{"formula": "norsethite BaMgC₂O₆", "sg": "R3̄c, No. 167", "xc": "MACE-MPA-0 (machine-learned potential)", "energy relative to the R-3m structure [meV/atom]": -2.30}
{"formula": "ordered Si₀.₅Sn₀.₂₅Ge₀.₂₅O₂", "sg": "Cmm2, No. 35", "xc": "DFT (LDA)", "hole mass (harmonic mean over directions) [m_e]": 1.352}
{"formula": "NaICl2", "sg": "R-3m", "xc": "LDA+SOC", "calculated smallest direct gap [eV]": 1.979}
{"formula": "Hf2 Ni2 Sn1", "sg": "P4/mbm, No. 127", "case": "uniaxially strained by +0.5% along [001]", "xc": "DFT (PBE)", "mean transverse strain [%]": -0.170}
{"formula": "Al2 Nb1 Ni9", "sg": "P4/mmm, No. 123", "xc": "WC", "remark": "doubtful", "density of states within about 0.4 eV of the Fermi level [states/eV per atom]": 0.500}
{"formula": "cubic perovskite BaZrO₃", "case": "+2.25% strain along [001], no Poisson relaxation", "xc": "PET-OMat-S (machine-learned potential)", "energy relative to the unstrained cell [meV/atom]": 6.285, "uniaxial stress, positive in tension [GPa]": 5.652}
{"formula": "Cd1 Mn1 Sb2", "sg": "P4/nmm, No. 129", "xc": "PET-OMat-S (machine-learned potential)", "energy of formation [eV/atom]": 0.18}
{"formula": "ordered Cd₀.₅Hg₀.₅S", "sg": "R3m, No. 160", "case": "uniaxially strained by +0.5% along [112̄0]", "xc": "Stillinger-Weber (force field)", "lowest optical phonon at the zone centre (negative if imaginary) [cm⁻¹]": 74.29}
{"formula": "S2 W1", "sg": "P6₃/mmc, No. 194", "case": "(0001) plane strained biaxially by +2%, remaining dimensions unchanged", "xc": "PBE+D3(BJ)", "static permittivity": 11.8}
{"formula": "Ge1 Si13", "sg": "R3m, No. 160", "xc": "DFT (PBEsol)", "hole mass (harmonic mean over directions) [m_e]": 0.210}
{"formula": "Ge1 Mg2 O4", "sg": "P3̄m1, No. 164", "case": "(0001) biaxial strain, ε = +1%", "xc": "DFT (PBE)", "remark": "doubtful", "hole mass (harmonic mean over directions) [m_e]": 4.172}
{"formula": "Ta2NbN3", "sg": "P-62m", "xc": "DFT (r2SCAN)", "density of states within about 0.2 eV of the Fermi level [states/eV per atom]": 0.106}
{"formula": "ordered AlTe₀.₅Se₀.₅", "sg": "R3m, No. 160", "xc": "PBE+D3", "bulk modulus [GPa]": 28}
{"formula": "F1 K2 O3 P1", "sg": "Pnma, No. 62", "case": "uniaxially strained by +2.4% along [100]", "xc": "DFT (r2SCAN)", "longest distance from P to its first shell of neighbours [Å]": 1.653, "mean transverse strain [%]": -0.510}
{"formula": "Cr1 N2 Ta1", "sg": "P4/mmm, No. 123", "xc": "optB88-vdW", "volume [Å³/atom]": 10.0}
{"formula": "ordered NbAs₀.₂₅P₀.₇₅", "sg": "Pmm2, No. 25", "case": "(001) plane strained biaxially by +2%, remaining dimensions unchanged", "xc": "DFT (r2SCAN)", "density of states within about 0.2 eV of the Fermi level [states/eV per atom]": 0.135, "energy relative to the unstrained cell [meV/atom]": 17.98, "mean in-plane stress, positive in tension [GPa]": 8.708}
{"formula": "Mo2 O12 Te1 W1", "sg": "Cm, No. 8", "case": "(001) biaxial strain, ε = -1.5%", "xc": "HSE06@PBE", "calculated band gap [eV]": 2.69}
{"formula": "ordered Si₀.₅Ge₀.₅", "sg": "R3̄m, No. 166", "case": "(0001) biaxial strain, ε = -2%", "xc": "SevenNet-l3i5 (machine-learned potential)", "lowest optical phonon at the zone centre (negative if imaginary) [cm⁻¹]": 99.80}
{"formula": "Al1 F5 Fe1", "sg": "Immm, No. 71", "case": "uniaxially strained by +0.75% along [010]", "xc": "PET-OMat-S (machine-learned potential)", "volume [Å³/atom]": 12.4, "expt.": "unstrained Al1 F5 Fe1 (Immm): volume 11.71 Å³/atom (diffraction)"}
{"formula": "Mo1 O9 W2", "sg": "Cmmm, No. 65", "xc": "BLYP", "calculated band gap [eV]": 0.19}
{"formula": "Al1 B2 N3", "sg": "Cmc2₁, No. 36", "case": "12 GPa", "xc": "GLLB-SC", "hole mass (harmonic mean over directions) [m_e]": 0.810}
{"formula": "O4 Sn1 Zn3", "sg": "Cm, No. 8", "xc": "DFT (PBEsol)", "hole mass (harmonic mean over directions) [m_e]": 1.627}
{"formula": "NbMn2Al", "sg": "Fm-3m", "xc": "SevenNet-l3i5 (machine-learned potential)", "volume [Å³/atom]": 13.6}
{"formula": "ordered Hf₀.₅Ti₀.₅Ge", "sg": "Pmma, No. 51", "case": "(001) biaxial strain, ε = +2%", "xc": "DFT (PBE)", "density of states within about 0.2 eV of the Fermi level [states/eV per atom]": 0.489}